{"formula": "ZrMn6GaPb5", "sg": "P-6m2", "case": "on the lattice of ZrMn6GaGe5", "xc": "HSE06 hybrid DFT", "net magnetic moment [μB/atom]": 1.70}
{"formula": "MgCN2", "sg": "R-3m", "case": "-1.5% equibiaxial strain in (11-20)", "xc": "r2SCAN meta-GGA", "remark": "doubtful", "mean electron effective mass [m_e]": 0.95}
{"formula": "Zr2ZnN", "sg": "Cmcm", "xc": "MACE-MPA-0 (machine-learned potential)", "bulk modulus [GPa]": 138}
{"formula": "TiTa2Mo", "sg": "F-43m", "xc": "r2SCAN meta-GGA", "density [g/cm³]": 12.34, "mean distance to the nearest neighbour [Å]": 2.806, "lattice constant a [Å]": 6.481, "shortest distance from Mo to another atom [Å]": 2.806}
{"formula": "Ta5W3", "sg": "P4/mmm", "case": "-1.6% [001] uniaxial strain", "xc": "r2SCAN meta-GGA", "density of states within about 0.2 eV of the Fermi level [states/eV per atom]": 0.863, "energy relative to the unstrained cell [meV/atom]": 2.651, "uniaxial stress, positive in tension [GPa]": -3.100}
{"formula": "Sb10Te3", "sg": "R-3m", "xc": "PET-MAD-S 1.6 (machine-learned potential)", "remark": "doubtful: it includes the strain energy of another functional's geometry", "formation energy [eV/atom]": -0.05}
{"formula": "galena (PbS)", "sg": "Fm-3m", "xc": "r2SCAN meta-GGA", "density [g/cm³]": 7.455, "mean distance to the nearest neighbour [Å]": 2.987, "lattice constant a [Å]": 5.974, "mean distance from the Pb site to its 6 nearest neighbours [Å]": 2.987, "experiment": "density 7.6 g/cm³ (galena), a = 5.95 Å (rock salt)"}
{"formula": "Pb4MgSeTe4", "sg": "I4/mmm", "xc": "GFN1-xTB (tight binding)", "shear modulus (Hill average) [GPa]": 41.55, "Young's modulus (Hill average) [GPa]": 107.1, "elastic constant C11 [GPa]": 140.0, "elastic constant C12 [GPa]": 115.8, "elastic constant C13 [GPa]": -1.50, "elastic constant C33 [GPa]": 254.8}
{"formula": "orthorhombic I", "xc": "PET-OMAD-S+D3(BJ) (machine-learned potential)", "remark": "doubtful: it relaxed to a cell whose proportions differ from the given one's by over 8%", "volume [Å³/atom]": 35.3, "experiment": "volume 41.15 Å³/atom (100 K, diffraction)"}
{"formula": "Hf3Nb3N4O6", "sg": "Amm2", "xc": "r2SCAN meta-GGA", "remark": "doubtful: the average over energy may be far from the value at the Fermi level itself, and can even change the other way", "density of states within about 0.4 eV of the Fermi level [states/eV per atom]": 0.269}
{"formula": "CsRbV2N4", "sg": "F-43m", "case": "-1.2% equibiaxial strain in (001)", "xc": "r2SCAN meta-GGA", "energy relative to the unstrained cell [meV/atom]": 2.277, "mean in-plane stress, positive in tension [GPa]": -1.615}
{"formula": "Tl6WO12", "sg": "R-3", "case": "+4.5% shear strain between [11-20] and [0001]", "xc": "DFT (PBEsol)", "median energy of the optical transitions [eV]": 3.819, "energy relative to the unstrained cell [meV/atom]": 3.969, "shear stress [GPa]": 2.077}